DFT (LDA) gives ordered TiPtS$_{3.5}$Te$_{0.5}$ (space group Cm, no. 8) (remark: doubtful: it includes the strain energy of another functional's geometry) an energy of formation of -0.87 eV per atom.
r2SCAN+rVV10 gives Na2TaSBr5 (space group I4mm) an energy of formation of -1.43 eV per atom.
LAK predicts that NiPd4Al5 (space group P4/mmm) (remark: doubtful: it includes the strain energy of another functional's geometry) has an energy of formation of -0.71 eV per atom.
DFT-HSE06 gives CsZnInBr6 (space group P312) an energy of formation of -1.25 eV per atom.
PBEsol+SOC gives YMo2Si2C (space group P4/mmm) an energy of formation of -0.52 eV per atom.
PBEsol+D3(BJ)-ATM gives KRb2YI6 (space group R-3) (remark: doubtful: it relaxed to a cell whose proportions differ from the given one's by over 8%) an energy of formation of -1.80 eV per atom.
DFT-PBEsol predicts that ordered Rb$_{0.5}$Na$_{0.5}$ZnP (space group P$\bar{3}$m1, no. 164) has an energy of formation of -0.41 eV per atom.
DFT-PBEsol predicts that In$_2$Sr$_2$O$_5$ (space group I$\bar{4}$2m, no. 121) has an energy of formation of -2.09 eV per atom.
DFT-PBEsol predicts that ZnGe$_4$O$_9$ (space group C2, no. 5) has an energy of formation of -1.56 eV per atom.
RPA@PBEsol predicts that Al$_3$Co$_2$ (space group P$\bar{3}$m1, no. 164) (remark: doubtful: it includes the strain energy of another functional's geometry) has an energy of formation of -0.35 eV per atom.
DFT (LDA) gives AgScTe$_2$ (space group P$\bar{4}$m2, no. 115) an energy of formation of -0.71 eV per atom.
When V2CAl (P63/mmc) is measured, the formation enthalpy is -188.3 kJ/mol (298 K, from measured equilibrium temperature). DFT-r2SCAN predicts that V$_2$CAl (space group R$\bar{3}$m, no. 166) has an energy of formation of -0.52 eV per atom.
PET-MAD-S 1.6 (machine-learned potential) predicts that Au2Cu (space group P4/nmm) has an energy of formation of 0.00 eV per atom.
HSE06+D3(BJ) predicts that InSbSe3 (space group Cmc21) has an energy of formation of -0.45 eV per atom.
DFT-PBEsol predicts that rubidium hexachlorozirconate (Rb$_2$ZrCl$_6$) (space group P$\bar{3}$m1, no. 164) has an energy of formation of -2.03 eV per atom.
LAK gives monoclinic Al2TeSSe (space group Cc) (remark: doubtful: it includes the strain energy of another functional's geometry) an energy of formation of -0.87 eV per atom.